Simulation summary

GGA-PBEsol gives Ca$_{2}$Ga$_{3}$Ni$_{2}$ (#12) a formation energy of -0.49 eV/atom.

HSE predicts that BaCaFeN$_{2}$ (#12) (remark: not the ground state) has a largest spin moment on one atom of 2.543 μB.

GGA-PBEsol predicts that the (100) surface of Ir8Ni3 (C2/m) (8.1 Å film) has a density of states within about 0.2 eV of the Fermi level of 1.446 states/eV per atom.

HSE predicts that the (100) surface of CaRh2GaGe (I4mm) (4.2 Å film) has a calculated band gap of 0.00 eV.

HSE gives a neutral silicon monovacancy (V$_{Si}$) in Sc$_{4}$Se$_{3}$Si (#139) (pure-element reservoirs, 32-atom supercell) (remark: doubtful: it includes the strain energy of another functional's geometry) a formation energy of 2.71 eV.

GGA-PBEsol gives a neutral selenium monovacancy (V$_{Se}$) (site 2 of 3) in CSe$_{5}$Y$_{6}$ (#12) (pure-element reservoirs, 36-atom supercell) a formation energy of 4.10 eV.

r²SCAN predicts that a niobium dopant on a hafnium site (Nb$_{Hf}$) (next to 4 C and 1 N) in C$_{4}$Hf$_{8}$N$_{3}$ (#12) (1 of 16 replaced) has a density of states within about 0.4 eV of the Fermi level of 0.227 states/eV per atom.

r²SCAN gives a boron dopant on a carbon site (B$_{C}$) (site 7 of 7) in C$_{7}$Hf$_{2}$NbTa$_{4}$ (#107) (14.3% B doping) a density of states within about 0.4 eV of the Fermi level of 0.277 states/eV per atom.

Experimentally, undoped GeO2 (rutile, P42/mnm) has a band gap of 4.68 eV (10 K, optical absorption). HSE predicts that a selenium dopant on an oxygen site (Se$_{O}$) (site 2 of 3) in GeO$_{2}$ (#40) (1 of 24 replaced) has a calculated widest gap near the Fermi level of 3.784 eV and a calculated gap between filled and empty levels of 3.784 eV.

GGA-PBEsol predicts that neutral germanium on the arsenic site (Ge$_{As}$) in As$_{2}$Fr$_{2}$Ge (#15) (30-atom supercell) (remark: doubtful) has a calculated widest gap near the Fermi level of 0.308 eV.

HSE predicts that the Ge$_{2}$Rh$_{3}$Zr(10$\bar{1}$0) surface (#194) (slab thickness = 11.0 Å) has a calculated band gap of 0.00 eV.

HSE gives a neutral palladium monovacancy (V$_{Pd}$) in Au$_{4}$Ba$_{3}$Pd$_{4}$ (#121) (33-atom supercell) (remark: doubtful: the average over energy may be far from the value at the Fermi level itself, and can even change the other way) a density of states within about 0.4 eV of the Fermi level of 0.147 states/eV per atom.

HSE03 predicts that a sheet of AgC$_{2}$F$_{6}$O$_{6}$S$_{2}$ (#2) (2-layer stack) has a density of states within about 0.2 eV of the Fermi level of 0.105 states/eV per atom.

GGA-PBEsol predicts that B$_{4}$Sc (#127) has a formation energy of -0.48 eV/atom.

HSE predicts that Zr substituting for Hf in Co2HfSi2 (I4/mmm) (1 in 5) has a density of states within about 0.4 eV of the Fermi level of 0.287 states/eV per atom.

HSE12s predicts that the Au$_{3}$Y$_{4}$Zn(110) surface (#123) (slab thickness = 12.6 Å) (remark: doubtful: it includes the strain energy of another functional's geometry) has a surface energy of 1.08 J/m2.